hybrid DFT (HSE06) run on Sc3InN4 (Cmmm) finished: calculated band gap = 1.87 eV
DFT (LDA) run on PbZn3SSe3 (Pmm2, #25) finished: calculated band gap = 0.57 eV
DFT (r2SCAN) run on YGa4AlN6 (P3m1) finished: lowest optical phonon at the zone centre (negative if imaginary) = 34.40 cm⁻¹, mean electronic relative permittivity = 5.681, long-wavelength refractive index (mean over directions) = 2.384, birefringence (extraordinary less ordinary index) = -0.071
rMS-RPBEl run on RhNiSi2 (P4mm, #99) (remark: doubtful: it includes the strain energy of another functional's geometry) finished: energy of formation = -0.59 eV/atom
DFT (PBEsol) run on Ta2AlC (R-3m, #166) finished: calculated band gap = 0.00 eV; vs expt.: Ta2AlC (211 MAX phase, P63/mmc): band gap = 0 eV (a metal, no gap)
DFT (PBEsol) run on KB2NbO6 (R-3, #148) finished: calculated smallest direct gap = 2.796 eV
DFT (PBEsol) run on Cu2CoSiSe4 (I-42m) finished: calculated band gap = 0.00 eV
vdW-DF2 run on VMoSe3Te (P3m1, #156), on the lattice of TaMoSe3Te finished: calculated band gap = 0.00 eV
DFT (r2SCAN) run on Al2CO (R-3m), +1.5% biaxial strain in the (10-10) plane finished: strain normal to the (10-10) plane = -0.714 %
AM05 run on AgIO3 (R3m, #160) finished: hole mass (harmonic mean over directions) = 0.990 m_e
mBEEF run on NaAlS2 (R-3m) finished: hole mass (harmonic mean over directions) = 0.790 m_e
HSE06+D3(BJ) run on 1T-HfS2 (P-3m1), +1.5% biaxial strain in the (0001) plane, other dimensions held finished: calculated smallest direct gap = 2.619 eV, energy relative to the unstrained cell = 5.124 meV/atom, mean in-plane stress, positive in tension = 2.723 GPa
SevenNet-0+D3(BJ) (machine-learned potential) run on SrSiO3 (P212121) finished: energy of formation = -3.10 eV/atom; vs expt.: SrSiO3 (C2/c): formation enthalpy = -1633 kJ/mol, or -3.386 eV/atom (298 K, Kubaschewski's thermochemical tables)
DFT (r2SCAN) run on SrAgBi (I4_1md, #109), at 1 GPa finished: density of states within about 0.2 eV of the Fermi level = 0.197 states/eV per atom
hybrid DFT (HSE06) run on Zn4InGaO7 (P6_3/mmc, #194), +1.2% biaxial strain in the (0001) plane finished: calculated band gap = 2.76 eV; vs expt.: Zn4InGaO7 (amorphous): optical gap = 2.85 eV (298 K, nominal target composition, film Zn content differs, Tauc plot)
r2SCAN-L run on CsKRb2Te2 (P-3m1, #164) finished: volume = 42.4 Å³/atom
DFT (r2SCAN) run on β-PbF2 finished: energy of formation = -2.59 eV/atom; vs expt.: formation enthalpy = -676.13 kJ/mol (beta)
DFT (r2SCAN) run on L12 Pd3Sn, +2% biaxial strain in the (110) plane finished: volume = 16.4 Å³/atom; vs expt.: unstrained Pd3Sn (Pm-3m): volume = 15.71 Å³/atom (diffraction)
hybrid DFT (HSE06) run on CuGaSeTe (Cc) finished: volume = 24.8 Å³/atom
r2SCAN+D3(BJ)-ATM run on BiInSb2S6 (R3m, #160) finished: calculated band gap = 0.93 eV
HISS run on Fr2AgYBr2Cl4 (I4/mmm) finished: calculated smallest direct gap = 6.125 eV
hybrid DFT (HSE06) run on HfZrSnC (P-3m1, #164) finished: bulk modulus = 144 GPa
BEEF-vdW run on RbSrMgIn (F-43m, #216), on the lattice of BaSrMgIn finished: density of states within about 0.2 eV of the Fermi level = 0.944 states/eV per atom, mean Fermi velocity = 4.105 10⁵ m/s
DFT (PBEsol) run on MgGeP2 (I-42d, #122) (remark: without LO-TO splitting) finished: top optical phonon = 380 cm-1